Simulation summary

r2SCAN + SOC run on Ba2HfTe2S2 in I4/mmm, electron transport (remark: The undoped crystal's own electrons and holes change the coefficient by 10 μV/K or more up to 10¹⁹ per cm³ at 600 K and up to 10¹⁹ at 900 K, and the second set's often at heavier doping and lower temperature too. Those values hang on the gap, and on giving electrons and holes the same relaxation time. r2SCAN usually makes a gap too narrow. HSE06 gives these bands a gap of 0.56 eV) finished: highest power factor over relaxation time (300 K) = 6.6 ×10¹⁰ W/(m K² s), highest power factor over relaxation time (600 K) = 13 ×10¹⁰ W/(m K² s), highest power factor over relaxation time (900 K) = 17 ×10¹⁰ W/(m K² s)
DFT-r2SCAN run on wurtzite zinc sulphide (remark: without LO-TO splitting) finished: highest zone-center phonon frequency = 339 cm⁻¹ [measured: ZnS (F-43m): highest zone-centre phonon = 276.9 cm⁻¹ (inelastic neutron scattering at room temperature)]
r2SCAN+rVV10 run on bismuth(III) telluride (Bi2Te3) in R3m finished: rms displacement at 298 K (Bi, c) = 0.135 Å, rms displacement at 298 K (Bi, perpendicular to c) = 0.116 Å, rms displacement at 298 K (Te, c) = 0.122 Å, rms displacement at 298 K (Te, perpendicular to c) = 0.108 Å
DFT-r2SCAN run on YSc(BO3)2 in R-3, at 600 K finished: lattice thermal conductivity = 4.5 W/(m K), isotopically pure lattice thermal conductivity = 4.6 W/(m K), lattice thermal conductivity in 100 nm grains = 3.6 W/(m K), lattice thermal diffusivity = 1.4 mm²/s, isochoric heat capacity = 3.23 MJ/(m³ K), heat capacity weighted anharmonic linewidth percent of frequency = 3.6
HSE06 + SOC run on Ga2Se5 in C2/m finished: undoped carriers of each sign (900 K) = 1.1e+15 per cm³
r2SCAN + SOC run on YPtSb in F-43m, electrons (remark: The undoped crystal's own electrons and holes change the coefficient by 10 μV/K or more up to 10¹⁸ per cm³ at 600 K and up to 10¹⁹ at 900 K, and the second set's often at heavier doping and lower temperature too. Those values, of which some even have their sign reversed, hang on the gap, and on giving electrons and holes the same relaxation time. HSE06 gives these bands a gap of 0.58 eV) finished: Seebeck coefficient at 600 K (doping 1e+18 per cm³) = -200 μV/K, Seebeck coefficient at 600 K (doping 1e+19 per cm³) = -310 μV/K, Seebeck coefficient at 600 K (doping 1e+20 per cm³) = -250 μV/K, Seebeck coefficient at 600 K (doping 1e+21 per cm³) = -131 μV/K
r2SCAN+U and PBEsol+U run on Bi3FeO7 in P21 finished: elastic constant (C46) = -4.0 GPa
r2SCAN+U run on Ba3MnSb2O9 in C2/c, at a temperature of 300 K finished: lattice thermal conductivity (a) = 1.7 W/(m K), lattice thermal conductivity (b) = 1.7 W/(m K), lattice thermal conductivity (c) = 1.8 W/(m K)
DFT-r2SCAN run on CaPt(BO3)2 in R-3 finished: energy above hull = 10 meV/atom, cohesive energy = 5.95 eV/atom, density = 5.51 g/cm³, formation energy with spin-orbit coupling = -2.242 eV/atom
r2SCAN + SOC run on TlBr2 in Pnna, holes finished: Seebeck coefficient at 900 K (doping 1e+18 per cm³) = 752 μV/K, Seebeck coefficient at 900 K (doping 1e+19 per cm³) = 554 μV/K, Seebeck coefficient at 900 K (doping 1e+20 per cm³) = 355 μV/K, Seebeck coefficient at 900 K (doping 1e+21 per cm³) = 154 μV/K
DFT-r2SCAN run on LiSrAs in Pnma finished: volume = 23.2 Å³ per atom [measured: volume = 23.13 Å³/atom (295 K, diffraction)]
HSE06 + SOC run on Ba2ZnF6 in Cmce, hole-type charge carriers (remark: The holes are so heavy that they may hop rather than move in bands, which the calculation assumes) finished: highest power factor over relaxation time (300 K) = 18 ×10¹⁰ W/(m K² s), highest power factor over relaxation time (600 K) = 26 ×10¹⁰ W/(m K² s), highest power factor over relaxation time (900 K) = 29 ×10¹⁰ W/(m K² s)
HSE06 + SOC run on sodium iodide (NaI) in Fm-3m, electron transport finished: Seebeck coefficient at 900 K (doping 1e+18 per cm³) = -470 μV/K, Seebeck coefficient at 900 K (doping 1e+19 per cm³) = -275 μV/K, Seebeck coefficient at 900 K (doping 1e+20 per cm³) = -109 μV/K
DFT-r2SCAN run on Ti3Rh5 in Pbam, at a temperature of 300 K finished: median free path (heat carriers) = 13 nm, median speed (heat carriers) = 2.3 km/s, median lifetime (heat carriers) = 5.5 ps
r2SCAN+U run on strontium molybdate(IV) (SrMoO3) in P21/m (remark: without LO-TO splitting) finished: highest zone-center phonon frequency = 733 cm⁻¹
r2SCAN+U and HSE06 run on Fe2VO3(PO4) in Cm (remark: has imaginary modes) finished: electronic permittivity = 4.24, refractive index = 2.06, birefringence = 0.157, reflectance below the gap = 0.120, electronic polarisability = 15.8 Å³ per formula unit, highest polar longitudinal frequency = 1142 cm-1
DFT-r2SCAN run on gallium monoxide (GaO) in Imm2 finished: energy above hull = 37 meV/atom, cohesive energy = 4.57 eV/atom, density = 4.65 g/cm³
r2SCAN+U run on CaFeGaO4 in Cmcm, at a temperature of 600 K finished: frequency below which heat is carried (50%) = 89 cm-1, frequency below which heat is carried (90%) = 236 cm-1
r2SCAN+rVV10 run on InGeTe3 in R-3, at a temperature of 300 K finished: lattice thermal conductivity = 1.7 W/(m K), isotopically pure lattice thermal conductivity = 1.7 W/(m K), lattice thermal conductivity in 100 nm grains = 1.2 W/(m K), lattice thermal diffusivity = 1.4 mm²/s, isochoric heat capacity = 1.26 MJ/(m³ K), heat capacity weighted anharmonic linewidth percent of frequency = 2.7 [measured: thermal conductivity = 1.083 W/(m K) (polycrystal, 300 K, less the electrons' part, total conductivity less the Wiedemann-Franz electronic part)]
HSE06 + SOC run on aluminum antimonide (AlSb) in P42/mnm, hole-type charge carriers finished: Seebeck coefficient at 600 K (doping 1e+18 per cm³) = 506 μV/K, Seebeck coefficient at 600 K (doping 1e+19 per cm³) = 314 μV/K, Seebeck coefficient at 600 K (doping 1e+20 per cm³) = 157 μV/K, Seebeck coefficient at 600 K (doping 1e+21 per cm³) = 56 μV/K
DFT-r2SCAN run on AlTi4N3 in P63/mmc finished: resistivity rise at 300 K = 0.46 % per K, resistivity at 77 K = 2.6 μΩ cm, resistivity of 8nm wire along best of three axes at 300 K = 100 μΩ cm, current weighted mean free path at 300 K = 13 nm, Drude lifetime at 300 K = 39 fs, electronic thermal conductivity by Wiedemann Franz at 300 K = 16 W/(m K)
r2SCAN+U run on CrTiVO6 in P42nm (remark: has imaginary modes; without LO-TO splitting) finished: highest zone-center phonon frequency = 806 cm⁻¹
DFT-r2SCAN run on cadmium pyrophosphate (Cd2P2O7) in P-1 finished: highest polar longitudinal frequency = 1211 cm-1
DFT-r2SCAN run on copper(II) hydrogen phosphate (CuHPO4) in R-3 finished: rms displacement along one axis at 298 K (Cu) = 0.087 Å, rms displacement along one axis at 298 K (H) = 0.167 Å, rms displacement along one axis at 298 K (P) = 0.078 Å, rms displacement along one axis at 298 K (O) = 0.102 Å